DFT results

CaCl2 [Fm-3m] | GLLB-SC | calculated direct band gap 8.456 eV [experimental value: CaCl2 (Pnnm): band gap 10.5 eV (single crystal, XPS and quantum yield)]
Lu2LaSbO6 [R32, #155] | HSE06 hybrid DFT | calculated direct band gap 1.832 eV
TiSrO3 [R3m, #160] | GW (G0W0@PBE) | calculated direct band gap 3.944 eV [experimental value: TiSrO3 (cubic perovskite, Pm-3m): smallest direct gap 3.77 eV (single crystal, 300 K, spectroscopic ellipsometry)]
R8 Si, biaxially strained by -1% in the (0001) plane | SCC-DFTB (tight binding) | calculated direct band gap 0.778 eV [experimental value: unstrained Si (Fd-3m): smallest direct gap 3.4 eV (298 K, at Γ)]
GeSi13 [R3m, #160], biaxially strained by -1% in the (0001) plane | GGA-PBE | calculated direct band gap 1.486 eV
AlIn2As3 [Imm2, #44], lattice parameters set to In2AlP3 values | revPBE | calculated direct band gap 1.069 eV
WCa3O6 [P2_1/c, #14], (001) biaxial strain, ε∥ = +1.6%, ε⊥ = 0 | HSE06@PBE | calculated direct band gap 5.066 eV
alpha-BeBr2 | HSE06@PBE | calculated direct band gap 6.640 eV
β-tridymite SiO2 [P6_3/mmc, #194] | HSE06@PBE | calculated direct band gap 7.190 eV [experimental value: SiO2 (P42/mnm): optical gap 8.75 eV (single crystal, 290 K, optical absorption threshold)]
β-Sn3N4 | HSE06@PBE | calculated direct band gap 1.297 eV [experimental value: Sn3N4 (γ, spinel, Fd-3m): band gap 1.6 eV (direct, approximate)]
Al2GaLuO6 [R3, #146], (10-10) biaxial strain, ε∥ = +2.4%, ε⊥ = 0 | HSE06@PBE | calculated direct band gap 5.113 eV
C [Fd-3m], +2% biaxial strain in the (001) plane | GFN1-xTB (tight binding) | calculated direct band gap 5.302 eV [experimental value: unstrained C (diamond, Fd-3m): smallest direct gap 7.4 eV (single crystal, 300 K, type IIa, optical)]
ordered In0.125Al0.875N [Pm, #6] | PBEsol0 | calculated direct band gap 4.459 eV
rutile-type ZrO2 | r2SCAN meta-GGA | calculated direct band gap 4.183 eV [experimental value: ZrO2 (monoclinic, P21/c): smallest direct gap 5.3 eV (electron energy loss spectroscopy)]
Ga2YLaO6 [P-3m1, #164] | HSE06@PBE | calculated direct band gap 4.232 eV
ordered Sn0.5Ge0.5S0.5Te0.5 [R3m, #160] | r2SCAN meta-GGA | calculated direct band gap 0.607 eV